Crystal & Symmetry & System & experiment & Method & Remark & Volume [Å³/atom] \\
\hline
KSn$_2$Br$_5$ & I4/mcm & - & - & PET-MAD-S 1.6 (machine-learned potential) & - & 32 \\
MgZn & Pm$\bar{3}$m & at 5 gigapascals & - & AM05 & - & 16 \\
HfZr2O6 & Immm & - & - & LDA & - & 11 \\
Ir$_2$GeSi & Pmn2$_1$ & - & - & PW91 & - & 15 \\
alpha-TeVO4 & P21/c & +3% uniaxial strain along [100] & unstrained TeVO4 (P21/c): volume = 12.78 Å³/atom (diffraction) & PBE & - & 13 \\
TiTaNb2N4 & P3m1 & +1.5% biaxial strain in the (0001) plane & - & r2SCAN & - & 11 \\
HfZrO$_4$ & Pc & - & - & SevenNet-l3i5 (machine-learned potential) & - & 12 \\
HfSSe & P-3m1 & P-3m1 order with 38% unlike pairs & - & PET-MAD-S 1.6+D3(BJ) (machine-learned potential) & - & 24 \\
Pb2HfZrO6 & P4/mmm & - & - & revPBE & - & 15 \\
Ti$_2$Mo$_2$CN$_3$ & P3m1 & -1.5% [0001] uniaxial strain & - & PBE & - & 10 \\
MnPdAgIn & F$\bar{4}$3m & - & - & r2SCAN & - & 17 \\
TaNb$_3$AsP$_3$ & Pmm2 & -1.5% [100] uniaxial strain & - & PBEsol & - & 16 \\
layered LiCrO$_2$ & R$\bar{3}$m & - & volume = 8.76 Å³/atom (diffraction) & MACE-MPA-0 (machine-learned potential) & not the ground state & 9 \\
InAl$_2$N$_3$ & P3m1 & -3% (0001) biaxial strain & - & PBEsol & - & 12 \\
Ir$_3$NiSi$_4$ & R3 & - & - & PBE & - & 13 \\
TiMoN$_2$ & P3m1 & -3% (10$\bar{1}$0) biaxial strain & - & PBEsol & - & 9 \\
La$_2$Cu$_2$Ag & P4/mbm & - & - & PBE+D3 & - & 23 \\
Ti2ZrCN2 & I4/mmm & - & - & PBEsol & - & 11 \\
Cs$_2$BiSbO$_4$ & P1 & - & - & PBEsol & - & 24 \\
TaTiN$_2$ & Imm2 & - & - & PBE & - & 10 \\
Sn$_2$CSi & P$\bar{4}$m2 & - & - & PW91 & - & 22 \\
Ag$_2$ZnPbS$_4$ & I$\bar{4}$2m & +1.2% (100) biaxial strain & - & PBE & - & 24 \\
MgZnO$_2$ & R$\bar{3}$m & - & - & PET-OMAD-S+D3(BJ) (machine-learned potential) & - & 9 \\
Mg$_2$SbI & P$\bar{6}$m2 & at 0.5 gigapascals & - & r2SCAN & - & 28 \\
TiWVC$_2$ & R3m & - & - & PET-MAD-S 1.6 (machine-learned potential) & - & 11 \\
Ta$_2$WMo$_2$ & Fmmm & +0.8% [001] uniaxial strain & - & EAM (force field) & - & 17 \\
Ta$_2$W$_2$Se$_5$Te$_3$ & P3m1 & - & - & rev-vdW-DF2 & - & 23 \\
Sn$_2$GeSi & R3m & - & - & PET-OMat-S (machine-learned potential) & - & 29 \\
W$_2$GeSi$_3$ & Amm2 & - & - & PBE & - & 14 \\
BaSrZnO$_3$ & Imm2 & at 3 gigapascals & - & PET-OMat-S (machine-learned potential) & - & 16 \\
Ag$_3$SbO$_3$ & R3c & - & - & PBEsol & - & 14 \\
beta-FeB & Pnma & -1.6% biaxial strain in the (001) plane & unstrained FeB (Pnma): volume = 8.23 Å³/atom (300 K, diffraction) & PBEsol & - & 8 \\